compound; symmetry; system; theory; remark; formation energy per atom [eV atom⁻¹]; measured
tetragonal BaSrHfZrO6; #82; -; MACE-MPA-0+D3(BJ) (machine-learned potential); -; -3.55; -
monoclinic TaNbWSe4S2; #8; two-dimensional crystal, 1 ML; DFT (LDA); doubtful: it includes the strain energy of another functional's geometry; -0.85; -
trigonal TaNb2CN2; #156; -; PET-OMat-S (machine-learned potential); -; -0.89; -
In2GaAlS6; R3; -; PET-OMat-S+D3(BJ) (machine-learned potential); -; -0.76; -
Sn3Ge2SiN8; Pm; -; PW91; doubtful: it includes the strain energy of another functional's geometry; 0.01; -
orthorhombic Na2PdAs2; #63; -; DFT (PBE); -; -0.44; -
epsilon-Ti2N; P42/mnm; -; WC; doubtful: it includes the strain energy of another functional's geometry; -1.47; formation enthalpy -397.4 kJ/mol (handbook value quoted as experimental)
GaPN2O; Cm; -; DFT (PBEsol); -; -0.94; -
monoclinic SnPtS4; #10; -; rev-vdW-DF2; -; -0.52; -
pyrite-type PdSe2; -; -; DFT (PBE); doubtful: it includes the strain energy of another functional's geometry; -0.22; -
monoclinic Y2Sc2AlGaN6; #5; -; vdW-DF-C09; doubtful: it includes the strain energy of another functional's geometry; -1.74; -
IrRh2Co9; P-62m; -; DFT (PBE); -; 0.05; -
InGaAl2Sb4; R3m; -; DFT (PBEsol); -; -0.09; -
orthorhombic MnFe2Ni5; #65; -; DFT (PBEsol); -; -0.02; -
3R-MoSe2; R3m; sheet, 1 layer; TPSS; doubtful: it includes the strain energy of another functional's geometry; -0.69; -
monoclinic YNbO4; #4; -; DFT (LDA); doubtful: it includes the strain energy of another functional's geometry; -3.50; -
WMo2Si6; C222; -; PET-OMat-S+D3(BJ) (machine-learned potential); -; -0.52; -
trigonal Pb3SSeTe; #156; -; DFT (r2SCAN); doubtful: it includes the strain energy of another functional's geometry; -0.61; -
Mo2CrWB16; P-1; -; DFT (PBE); doubtful: it includes the strain energy of another functional's geometry; -0.20; -
tetragonal Al8AsP3Sb4; #119; -; r²SCAN+D3(BJ); -; -0.39; -
Al3InGaP3As2; Pm; -; DFT (PBEsol); -; -0.40; -
alpha-alane (AlH3); -; -; DFT (PBE); -; 0.00; formation enthalpy -12 kJ/mol (298 K, calorimetry)
tetragonal Si5C; #119; -; PET-MAD-S 1.6 (machine-learned potential); -; 0.23; -
trigonal Ga3Sc2AlN6; #157; -; MACE-MPA-0 (machine-learned potential); -; -1.04; -
orthorhombic Cd3ZnTe4; #38; -; DFT (PBEsol); -; -0.37; -
monoclinic InAl3As4; #8; -; PET-OMAD-S (machine-learned potential); -; -0.36; -
alpha-PbO2-type SnO2; #60; -; DFT (PBE); -; -1.55; SnO2 (rutile, P42/mnm): formation enthalpy -138.8 kcal/mol
cubic Ti4PdPt3Sn4; #215; -; rSCAN; -; -0.85; -
PbSi3C4; P3m1; -; PET-OMat-S (machine-learned potential); -; 0.37; -
monoclinic AlInB6N8; #8; -; DFT (LDA); doubtful: it includes the strain energy of another functional's geometry; -0.98; -
La2SeO6; C2/c; -; MACE-MPA-0+D3(BJ) (machine-learned potential); -; -2.64; -
monoclinic Hf3Zr2N5; #12; -; PET-MAD-S 1.6 (machine-learned potential); -; -1.95; -